Computed values

B2O4Zn in No. 66 was studied in r2SCAN meta-GGA, where its atomic volume equals 8 Å³/atom.
AgBa2Ga in No. 160 was studied in DFT (PBEsol), where its atomic volume equals 39 Å³/atom.
Within HSE06 hybrid DFT, NiAs-type SeTi in No. 194 ((11-20) in-plane biaxial strain of +2%) is found to have an atomic volume of 17 Å³/atom. Experimentally, unstrained SeTi (P63/mmc) has a volume of 17.06 Å³/atom (diffraction).
Hg3Te5Zn2 in No. 119 (under uniaxial strain of +1.2% in the [001] direction) was studied in PET-OMAD-S+D3(BJ) (machine-learned potential), where its atomic volume equals 31 Å³/atom.
Within HISS, Au3Ti in No. 139 is found to have an atomic volume of 17 Å³/atom.
MgZnZr6O2 in Fm-3m was studied in MACE-MPA-0 (machine-learned potential), where its atomic volume equals 18 Å³/atom.
Bi2O2Se in No. 139 was studied in OFR2, where its atomic volume equals 18 Å³/atom. Measurements on it find a volume of 18.49 Å³/atom (diffraction).
SSe in No. 1 ((010) in-plane biaxial strain of +1.5%) was studied in rVV10 (remark: doubtful: it relaxed to a cell whose proportions differ from the given one's by over 8%), where its atomic volume equals 25 Å³/atom.
Ga3InP3Sb in No. 156 (under 1 GPa) was studied in PET-OMat-S (machine-learned potential), where its atomic volume equals 24 Å³/atom.
Within SOGGA, AuPd2Sn2 in No. 156 is found to have an atomic volume of 19 Å³/atom.
NbP in No. 63 was studied in r2SCAN+SOC, where its atomic volume equals 15 Å³/atom.
PbSe2Sr in No. 123 was studied in DFT-LDA, where its atomic volume equals 28 Å³/atom.
Within DFT (PBEsol), ω-Zr in No. 191 is found to have an atomic volume of 22 Å³/atom. Experimentally, Zr (Im-3m) has a volume of 23.72 Å³/atom (diffraction).
HgSSeZn in No. 186 was studied in r2SCAN meta-GGA, where its atomic volume equals 24 Å³/atom.
Within HSE06 hybrid DFT, C15 Cr2Ti ((001) in-plane biaxial strain of +3%) is found to have an atomic volume of 13 Å³/atom. As measured, unstrained Cr2Ti (P63/mmc) has a volume of 14.05 Å³/atom (diffraction).
Within HSE12s+SOC, cubic perovskite BaMoO3 in No. 221 (under uniaxial strain of -2% in the [111] direction) is found to have an atomic volume of 13 Å³/atom.
Within mBEEF, Au2Bi2CsRb3 in No. 6 is found to have an atomic volume of 43 Å³/atom.
PdV in No. 129 was studied in MS-PBEl, where its atomic volume equals 14 Å³/atom.
Within rVV10, Se2Te2VW in No. 187 is found to have an atomic volume of 24 Å³/atom.
CaPt2Zr2 in No. 139 was studied in DFT (PBEsol), where its atomic volume equals 23 Å³/atom.
Within r2SCAN meta-GGA, MAX-phase CGaMn2 is found to have an atomic volume of 11 Å³/atom.
NbPt2 in Immm (+2% uniaxial strain along [010]) was studied in rMS-RPBEl, where its atomic volume equals 16 Å³/atom. When unstrained NbPt2 (Immm) is measured, the volume is 15.60 Å³/atom (diffraction).
SeZn in No. 160 ((0001) in-plane biaxial strain of +1%) was studied in r2SCAN meta-GGA, where its atomic volume equals 23 Å³/atom. When unstrained SeZn (F-43m) is measured, the volume is 22.55 Å³/atom (diffraction).
Ba2O6SnTi in No. 225 was studied in MACE-MPA-0 (machine-learned potential), where its atomic volume equals 14 Å³/atom.